Calculated properties

* PbGe4SiN8 (I-4, no. 82): r²SCAN V/N 11.9 A^3/atom
* HfSn2S4Se2 (C2/m, no. 12): HSE06+D3 theoretical direct band gap 1.547 eV
* Ti2MoS2Se4 (P3m1, no. 156), lattice parameters set to Nb2MoS2Se4 values: HSE theoretical bandgap 0.47 eV
* Y9Al3SO2 (P-3m1, no. 164), under uniaxial strain of -0.75% in the [0001] direction: GGA-PBEsol V/N 22.1 A^3/atom
* BaMn2Si2 (I4/mmm, no. 139): r²SCAN (remark: doubtful: it relaxed to a cell whose proportions differ from the given one's by over 8%) total magnetic moment per atom 0.00 μB/atom
* C4H5NO4S (P-1, no. 2): r2SCAN+D3(BJ) cell parameter a 6.192 Å, cell parameter along the b axis 7.392 Å, c-axis lattice parameter 7.623 Å, ρ_calc 1.837 g/cc, average distance from each atom to its closest neighbor 1.205 Å, shortest H nearest-neighbour distance 1.050 Å; vs experiment: a = 6.331, b = 7.472, c = 7.715 Å (150 K, X-ray diffraction, on the paper's own axes)
* A15 Nb3Si (Pm-3n), +0.8% uniaxial strain along [001]: HSE density of states within about 0.2 eV of the Fermi energy 0.848 states/eV per atom
* tungsten bronze K2LaNb5O15, (001) biaxial strain, ε∥ = -3.6%, ε⊥ = 0: HSE theoretical bandgap 3.38 eV